Simulation summary

1. GaAl3SiO8 (space group Cm): DFT-PBEsol calculated band gap 4.00 eV
2. GaCuSeTe (space group I212121), +2.4% biaxial strain in the (100) plane, other dimensions held: PBEsol+D3(BJ)+U calculated band gap 0.36 eV [experiment: GaCuSeTe (I-42d): band gap = 1.5 eV (film, optical transmittance and reflectance)]
3. KGeH3 (potassium germyl) (space group P21/m): DFT (r2SCAN) calculated band gap 2.65 eV
4. Sc2SiTe (space group R3m): hybrid DFT (HSE06) calculated band gap 0.00 eV